First-principles data

CoIrGeSi(100) (P2_1), 4.6 Å slab | PBEsol | electron affinity: 4.82 eV
wurtzite aluminum nitride(10-10), 8.1 Å slab | TPSS | electron affinity: 2.91 eV; vs measured: AlN (wurtzite, P63mc): electron affinity = 1.9 eV (298 K)
ordered InAs0.75Sb0.25(11-20) (P3m1), 4.4 Å slab | PBE+D3(BJ) | electron affinity: 3.35 eV
t-hafnium oxide(100), 5.3 Å slab | HSE06@PBE | electron affinity: 1.60 eV; vs measured: HfO2 (phase not stated): electron affinity = 2.7 eV
ordered Ga0.5Al0.5As(100) (C2), 8.1 Å slab | PBE | electron affinity: 4.05 eV
beta-copper(I) chloride(10-10), 13.2 Å slab | PBEsol (remark: doubtful: the cells may differ in a second way, such as a distortion that only some of them made, so their differences needn't come from the stated change) | electron affinity: 3.97 eV
Na2KSbS4(001) (I-42m), 3.9 Å slab | PBE | electron affinity: 3.50 eV
Cd4S2SeTe (Cm), (010) surface, 10.7 Å film | r2SCAN | electron affinity: 4.09 eV
Mo3S4Se2, Te substituting for S (site 4 of 4) in a sheet, 1 in 12 | LDA (remark: doubtful) | electron affinity: 4.21 eV
Ga2AlN3 (P3m1), (11-20) surface, 7.9 Å film | PBEsol | electron affinity: 3.94 eV
VGaC2(11-20) (P6_3mc), 8.2 Å slab | PBEsol | electron affinity: 4.14 eV
beta-gallium oxide(100) (C2/m), 11.8 Å slab | PBE+D3(BJ) | electron affinity: 4.54 eV; vs measured: electron affinity = 4 eV (single crystal, (100) face, photoemission spectroscopy)
Sb2SeSTe (P2/m), nanosheet, layer number N = 1 | LDA | electron affinity: 4.83 eV
rhombohedral Sb2Te3 (R-3m), sheet, 1 layer | HSEsol | electron affinity: 4.31 eV
ordered Al0.25Ga0.75N(010) (Cm), 7.9 Å slab | PBEsol | electron affinity: 3.87 eV
TiO2 (Pnma), (001) surface, 4.5 Å film | PBE | electron affinity: 4.12 eV; vs measured: TiO2 (phase not stated): electron affinity = 4 eV
Sn2GeSeTe2(11-20) (P3m1), 8.5 Å slab | SCAN | electron affinity: 4.04 eV
ordered Ga0.5Al0.5N(11-20) (P3m1), 6.3 Å slab | PBE | electron affinity: 3.54 eV
Bi2MnSe2Te2 (R3m), nanosheet, 2 layers thick | LDA (remark: doubtful) | electron affinity: 4.10 eV
rutile-type silica(110), 14.8 Å slab | PBEsol | electron affinity: 4.00 eV; vs measured: SiO2 (phase not stated): electron affinity = 0.9 eV
beta-Si3N4 (P63/m), (0001) surface, 5.8 Å film | r2SCAN | electron affinity: 3.64 eV; vs measured: Si3N4 (amorphous): electron affinity = 2.1 eV
In2Al3P4As (R3m), (11-20) surface, 8.0 Å film | r2SCAN | electron affinity: 4.10 eV
Hg3B2O6 (R-3c), nanosheet, layer number N = 1 | HSE06@PBE | electron affinity: 2.71 eV
4H-gallium selenide, nanosheet, 3 layers thick | HSE06@PBE | electron affinity: 3.74 eV; vs measured: GaSe (phase not stated): electron affinity = 3.35 eV
WSe2 (tungsten diselenide), nanosheet | PBEsol | electron affinity: 3.47 eV
In3AsSb2(100) (I-4m2), 9.1 Å slab | LDA | electron affinity: 4.25 eV
Si2CN4 (Aea2), (100) surface, 8.3 Å film | PBE | electron affinity: 2.75 eV
Zr2CaBaO6(100) (Imm2), 5.8 Å slab | PBEsol | electron affinity: 1.51 eV
Zn2SeTe (Pmn21), (100) surface, 8.3 Å film | LDA | electron affinity: 3.78 eV
ZnSnSb2 (I-42d), (110) surface, 8.9 Å film | HSE03 | electron affinity: 4.33 eV
CdMgCl2Br2 (Cm), nanosheet, layer number N = 1 | PBEsol+D3(BJ) (remark: doubtful) | electron affinity: 3.69 eV
tetragonal zirconium oxysulfide(100), 19.9 Å slab | PBEsol0 | electron affinity: 4.34 eV